Computed values

formula; symmetry; case; experiment; theory; remark; result
intermetallic W3Ti2Al4; No. 21; -; -; EAM (force field); -; lowest optical phonon at the zone centre (negative if imaginary) 41.71 cm⁻¹
K5AuCSe; No. 160; -; -; SevenNet-0 (machine-learned potential); -; volume 41.7 Å³ per atom
InAl2P2As; P3m1; -; -; TPSS; -; mean electron mass 0.34 electron masses
AuHg3O2 (gold mercury oxide); No. 51; -; -; PBE+D3(BJ); -; "density 12.22 g/cm³; mean distance to the nearest neighbour 2.204 Å; lattice constant a 6.557 Å; lattice constant b 6.969 Å; lattice constant c 4.940 Å; mean distance from the Au site to its 2 nearest neighbours 2.055 Å"
Al4Te3 (aluminum telluride); No. 166; -; -; PBE+D3(BJ); -; density of states within about 0.2 eV of the Fermi level 0.369 states/eV per atom
ordered Sn0.25Si0.25Ge0.5; No. 115; ε_[100] = -3%, uniaxial; -; rSCAN; -; volume 24.4 Å³ per atom
ordered MgZr0.5Ti0.5O3; No. 123; -; -; r²SCAN+rVV10; doubtful; hole mass (harmonic mean over directions) 1.560 m_e
SrFe4Sb12 (strontium iron antimonide); No. 204; -; -; r²SCAN+rVV10; doubtful; "density of states within about 0.4 eV of the Fermi level 0.372 states/eV per atom; spin polarisation near the Fermi level -80.39 %"
La2CdSnO6 (lanthanum cadmium tin oxide); No. 123; -; -; MACE-MPA-0 (machine-learned potential); without LO-TO splitting; top optical phonon 747 cm⁻¹
Mg3CTe; No. 221; (001)-plane biaxial strain: -2.4%; -; GGA-PBEsol; -; "density 4.109 g/cm³; mean distance to the nearest neighbour 2.375 Å; shortest distance from Mg to its first shell of neighbours 2.176 Å; longest distance from Mg to its first shell of neighbours 2.267 Å; strain normal to the (001) plane 1.656 %"
Al4As3PO16; No. 82; ε = +3% along [001], all other strain components zero; -; GGA-PBE; -; "energy relative to the unstrained cell 2.124 meV/atom; uniaxial stress, positive in tension 1.714 GPa"
cubic GeTe; Fm-3m; -; GeTe (R3m): optical gap 0.8 eV (crystalline, approximate absorption edge, probably Burstein-shifted above the true gap); PBE0; -; computed band gap 1.09 eV
HfVAlC (hafnium vanadium aluminum carbide); No. 187; ordered, space group P3m1, 0% unlike pairs; -; GGA-PBE; -; "density of states within about 0.4 eV of the Fermi level 0.502 states/eV per atom; energy relative to the P-3m1 order with 0% unlike pairs 5.635 meV/atom"
hcp Zn; -; -; volume 15.21 Å³/atom (diffraction); SCAN; -; volume 14.5 Å³ per atom
CsHgBr3 (cesium mercury bromide); No. 140; under 0.5 GPa; CsHgBr3 (P32) at ambient pressure: volume 37.04 Å³/atom (296 K, diffraction); PET-OMat-S (machine-learned potential); -; volume 35.8 Å³ per atom
Ca4GdB3O10; No. 8; -; -; PBE+U; -; energy of formation -3.39 eV per atom